[r²SCAN+SOC] Al1 Ru3 Sc2 (space group #65): mean atomic volume = 15.3 Å^3/atom
[PBEsol] ordered Ba0.5Sr0.5Ga2 (space group #191): mean atomic volume = 26.4 Å^3/atom
[PBEsol] Ga3 N1 Sb2 (space group #22): mean atomic volume = 21.7 Å^3/atom
[r2SCAN] ordered AgZnInSe2.5S0.5 (space group #1): mean atomic volume = 25.6 Å^3/atom
[MS-PBEl] Au2 Nb1 (space group #191), under 8 GPa pressure: mean atomic volume = 16.3 Å^3/atom [measured: Au2 Nb1 (P6/mmm) at ambient pressure: volume 16.69 Å³/atom (diffraction)]
[SCAN+rVV10] Mg2CoAg (space group P4/mmm) (remark: doubtful: a missing or small moment may come from starting with too little spin, or none): mean atomic volume = 15.1 Å^3/atom
[PBEsol] Al1 As4 Ga1 Mg1 Sn1 (space group #82): mean atomic volume = 25.0 Å^3/atom
[PBEsol] ordered PdIn0.5Ga0.5Sn (space group #115): mean atomic volume = 20.8 Å^3/atom
[PBEsol] C2 Nb3 P1 (space group #194): mean atomic volume = 12.5 Å^3/atom
[rMS-RPBEl] Fr2 S3 (space group #36) (remark: doubtful: it relaxed to a cell whose proportions differ from the given one's by over 8%): mean atomic volume = 43.0 Å^3/atom
[HSE06] Ca2PdCuP2 (space group P-6m2): mean atomic volume = 19.3 Å^3/atom
[PBEsol] Ba2YAg5S6 (space group C2/m): mean atomic volume = 22.1 Å^3/atom
[LDA] Cu3Au-type PtNi3: mean atomic volume = 11.3 Å^3/atom
[r2SCAN] MoCdInF6 (space group P312): mean atomic volume = 18.2 Å^3/atom
[SevenNet-0 (machine-learned potential)] Al1 Co3 Ga1 Sr1 (space group #194): mean atomic volume = 16.0 Å^3/atom
[SevenNet-0 (machine-learned potential)] ordered In0.25Ga0.75P0.75Sb0.25 (space group #160), +0.5% (0001) biaxial strain: mean atomic volume = 24.3 Å^3/atom
[PBEsol+D3(BJ)-ATM+SOC] ordered In0.5Al0.5Bi (space group #115): mean atomic volume = 34.0 Å^3/atom
[CHGNet 0.3.0 (machine-learned potential)] Pb1 S2 Sn1 (space group #166), +0.5% (0001) biaxial strain: mean atomic volume = 26.1 Å^3/atom
[r2SCAN] ZnCN2 (space group C2/m): mean atomic volume = 10.6 Å^3/atom [measured: ZnCN2 (I-42d): volume 13.16 Å³/atom (293 K, diffraction)]
[SevenNet-0 (machine-learned potential)] ordered Mg0.75Cd0.25Se (space group #65): mean atomic volume = 21.7 Å^3/atom
[LDA] Al2 Cu1 V1 (space group #123): mean atomic volume = 13.0 Å^3/atom
[SevenNet-l3i5+D3(BJ) (machine-learned potential)] H4 Se1 Te3 Tl4 (space group #1): mean atomic volume = 27.9 Å^3/atom
[HSE06] ordered Na0.5Li2.5H2At (space group #21): mean atomic volume = 15.8 Å^3/atom
[r2SCAN] Ca3 O1 Si1 (space group #74), -3.6% [010] uniaxial strain: mean atomic volume = 20.3 Å^3/atom [measured: unstrained Ca3 O1 Si1 (Pnma): volume 20.98 Å³/atom (diffraction)]
[PBEsol] rhombohedral LaFeO3 (space group #167), +2.4% (0001) biaxial strain (remark: doubtful): mean atomic volume = 11.5 Å^3/atom [measured: unstrained LaFeO3 (Pnma): volume 12.11 Å³/atom (diffraction)]
[PET-MAD-S 1.6 (machine-learned potential)] Cs2 I4 Te1 (space group #139): mean atomic volume = 53.2 Å^3/atom
[PET-OMAD-S+D3(BJ) (machine-learned potential)] Ag2 Br2 Cl4 Hf1 (space group #12): mean atomic volume = 23.9 Å^3/atom
[r2SCAN] Al5 Nb1 (space group #167): mean atomic volume = 16.1 Å^3/atom
[mBEEF] ordered IrAsTe0.25Se0.75 (space group #146): mean atomic volume = 17.8 Å^3/atom
[PET-OMat-S+D3(BJ) (machine-learned potential)] Br5 K2 S1 Ta1 (space group #107): mean atomic volume = 30.4 Å^3/atom
[r2SCAN] Co3 Si1 (space group #221), +0.75% (111) biaxial strain: mean atomic volume = 11.0 Å^3/atom
[PET-OMat-S (machine-learned potential)] Ni1 Si2 Y2 Zn1 (space group #25): mean atomic volume = 19.0 Å^3/atom